DFT results

Crystal & Symmetry & System & Method & Result & observed \\
\hline
Li$_{2}$YBiTe$_{4}$ & P2/m, #10 & - & DFT (PBEsol) & V/N 28.1 Å^3/atom & - \\
Zn$_{2}$STe & P-4m2, #115 & +0.8% uniaxial strain along [001] & DFT-LDA & strain energy 0.231 meV/atom; applied uniaxial stress (σ > 0 for tension) 0.417 GPa & - \\
NiO & R-3m, #166 & -1.5% uniaxial strain along [11-20] & SevenNet-l3i5 (machine-learned potential) & V/N 9.4 Å^3/atom & unstrained NiO (Fm-3m): volume = 9.12 Å³/atom (diffraction) \\
Zr$_{2}$TaRh & P4/mmm, #123 & on the lattice of Ti2TaRh & r2SCAN meta-GGA & mean density of states in a window of roughly ±0.2 eV centred on E$_{F}$ 0.736 states/eV per atom; average Fermi velocity 4.674 10⁵ m/s; intraband plasma frequency ω$_{p}$ (isotropic average) 5.897 eV; ab-plane unscreened plasma frequency 6.387 eV; unscreened plasma frequency along c 4.769 eV; product of resistivity and electron mean free path, averaged over directions 8.261 10⁻¹⁶ Ω m² & - \\